- B4 MgO: rigid-ion Morse (force field) volume 12 Å³ per atom [expt.: MgO (Fm-3m): volume 9.44 Å³/atom (diffraction)]
- NbMo (Pm-3m): PBE volume 17 Å³ per atom
- NiCu₂Ag (P4/mmm): LDA volume 12 Å³ per atom
- C (Fd3̄m), (001) biaxial strain, ε = +0.8%: PBEsol volume 6 Å³ per atom [expt.: unstrained C (Fd-3m): volume 5.67 Å³/atom (313 K, diffraction)]
- BAl₂P₃ (P3m1): r²SCAN+D3(BJ) volume 17 Å³ per atom
- zinc-blende ZnS (F4̄3m): PBE+D3(BJ) volume 20 Å³ per atom [expt.: volume 19.09 Å³/atom (diffraction)]
- ordered Sn₀.₅Si₀.₅O₂ (I4̄): MACE-MPA-0 (machine-learned potential) volume 19 Å³ per atom
- 6H-SiC (P6₃mc), +3% uniaxial strain parallel to [0001]: PBEsol volume 11 Å³ per atom [expt.: unstrained SiC (6-layer polytype, P63mc): volume 10.36 Å³/atom (diffraction)]
- ScGaAlN₃ (P3m1): PW91 volume 10 Å³ per atom
- L12 Pt₃In (Pm3̄m): PBE volume 17 Å³ per atom [expt.: volume 15.86 Å³/atom (diffraction)]
- NaAs₃ (R3̄m): LDA volume 31 Å³ per atom
- ordered Ga₀.₅Al₀.₅N (P3m1): PET-OMat-S (machine-learned potential) volume 11 Å³ per atom
- CdCl2 (R-3m), +2.4% biaxial strain in the (0001) plane: PBE+D3(BJ) volume 25 Å³ per atom [expt.: unstrained CdCl2 (R-3m): volume 24.94 Å³/atom (diffraction)]
- WHfN₂ (P6̄m2): r²SCAN volume 11 Å³ per atom
- SbAlP₂ (P3m1): PBEsol volume 25 Å³ per atom
- CuWMoAl (F4̄3m): LDA volume 14 Å³ per atom
- AgLi (I4₁/amd): PBEsol volume 16 Å³ per atom [expt.: AgLi (Pm-3m): volume 15.90 Å³/atom (diffraction)]
- BeTe (F4̄3m), +2% uniaxial strain parallel to [111]: GFN1-xTB (tight binding) volume 22 Å³ per atom
- kotulskite (PdTe) (P6₃/mmc), (0001) biaxial strain, ε = +1.5%: PBEsol volume 21 Å³ per atom [expt.: unstrained PdTe (P63/mmc): volume 21.17 Å³/atom (diffraction)]
- alpha-MgH₂, +1% uniaxial strain parallel to [110]: PET-OMAD-S (machine-learned potential) volume 10 Å³ per atom [expt.: unstrained MgH2 (P42/mnm): volume 10.27 Å³/atom (diffraction)]
- half-Heusler ScAuSn (F-43m), at 0.5 GPa: r²SCAN volume 22 Å³ per atom [expt.: ScAuSn (F-43m) at ambient pressure: volume 22.04 Å³/atom (diffraction)]
- Cu3Au-type PdCu₃, (001) biaxial strain, ε = +0.8%: CHGNet 0.3.0 (machine-learned potential) volume 13 Å³ per atom [expt.: unstrained PdCu3 (Pm-3m): volume 12.56 Å³/atom (diffraction)]
- Zr₂TaWN₂ (P4mm): r²SCAN+SOC volume 15 Å³ per atom
- SrCP₂ (R3̄m): rev-vdW-DF2 volume 31 Å³ per atom
- NaCl-type CsF, under an applied pressure of 2 GPa: LDA volume 24 Å³ per atom [expt.: CsF (Fm-3m) at ambient pressure: volume 27.11 Å³/atom (diffraction)]
- B₂AsSb (P4̄m2): PBE volume 16 Å³ per atom
- A15 V3Pt (Pm-3n): PET-OMAD-S (machine-learned potential) volume 13 Å³ per atom [expt.: volume 13.89 Å³/atom (diffraction)]
- B32 LiGa: vdW-DF2 volume 17 Å³ per atom [expt.: volume 14.67 Å³/atom (diffraction)]
- LiMgPdSb (F4̄3m): r²SCAN volume 17 Å³ per atom
- ordered Si₀.₅Sn₀.₅ (P6̄m2), (0001) biaxial strain, ε = +1.5%: PET-OMat-S (machine-learned potential) volume 29 Å³ per atom
- AlB2-type VB₂ (P6/mmm), +1.5% uniaxial strain parallel to [112̄0]: PET-OMAD-S (machine-learned potential) volume 8 Å³ per atom [expt.: unstrained VB2 (P6/mmm): volume 7.82 Å³/atom (diffraction)]
- B3 BeSe: AM05 volume 17 Å³ per atom